First-principles data

indium metal, (001)-cut slab, about 12 Å thick, with titanium in place of the outermost indium by DFT-PBEsol -> work function 3.78 eV
tetragonal RbWN2F (P4/mmm, #123), point defect C_N, C doping level: 25% by DFT-PBE -> density of states within about 0.4 eV of the Fermi level 0.321 states/eV per atom
rhombohedral Pb3SiGe2Cl18 (R32, #155) by MACE-MPA-0+D3(BJ) (machine-learned potential) (remark: doubtful: the cell and its end members may not have kept one structure) -> energy of mixing from PbGeCl6 and PbSiCl6 in the P312 structure -2.657 meV/atom
trigonal CuZnSSe (P3m1, #156) by DFT-PBEsol -> density of states within about 0.2 eV of the Fermi level 0.469 states/eV per atom, mean Fermi velocity 3.979 10⁵ m/s
trigonal Ga4TeSSe2 (P3m1, #156), point defect Br_S, 1/4 substitution by r2SCAN+D3(BJ)-ATM (remark: doubtful: it includes the strain energy of another functional's geometry) -> substitution energy 1.21 eV
Ge3Si2C (Imm2), (100) surface, 7.3 Å film by PW91 (remark: doubtful: the average over energy may be far from the value at the Fermi level itself, and can even change the other way) -> density of states within about 0.2 eV of the Fermi level 0.157 states/eV per atom
trigonal ScYAlN3 (P3m1, #156), point defect Cd_Y, 1/4 substitution by DFT (LDA) (remark: doubtful) -> net spin moment of the cell 0.143 μB, largest spin moment on one atom 0.013 μB
YSc4N5 (R-3m), Si substituting for N (site 2 of 3), 1 in 15 by DFT-PBEsol -> theoretical gap between filled and empty levels 0.000 eV
Cd2Zn3S3Se2 (Cm), As substituting for S (next to 4 Zn), 1 in 9 by DFT-PBE -> lattice constant a 7.031 Å, lattice constant b 4.058 Å, lattice constant c 16.94 Å, mean distance from the doped site to its 4 nearest neighbours 2.455 Å, change in volume per atom 0.971 %
LuNbO4 (I41/amd) by HSE06@PBE -> theoretical smallest direct gap 6.061 eV
cubic perovskite strontium titanium oxide by DFT-PBE -> shear modulus (Hill average) 107.9 GPa, Young's modulus (Hill average) 267.2 GPa, elastic constant C11 313.7 GPa, elastic constant C12 98.39 GPa, elastic constant C44 108.0 GPa [expt.: shear modulus = 116.78 GPa (perovskite, 298 K, Hill average of single-crystal elastic constants, ultrasonic pulse), Young's modulus = 285 GPa, C11 = 311.6 GPa (cubic perovskite, single crystal, 295 K, resonant ultrasound spectroscopy), C12 = 105 GPa (cubic), C44 = 127 GPa (cubic)]
Zr2Ti2NbN5 (C2/m) by DFT-PBE -> formation energy -1.58 eV/atom
FeB-type hafnium monosilicide (100), d_slab = 6.9 Å by DFT-PBE -> surface energy 2.39 J/m2
orthorhombic InGa2N3 (010) (Imm2, #44), d_slab = 5.0 Å by DFT-PBE -> ionization potential 5.81 eV
zincblende Sn0.5Ge0.5 by DFT-PBE -> lattice constant a 6.215 Å
Cs2TaCl6 (I4/mmm) by MS2 -> volume 31.2 Å³/atom [expt.: Cs2TaCl6 (Fm-3m): volume = 30.10 Å³/atom (200 K, diffraction)]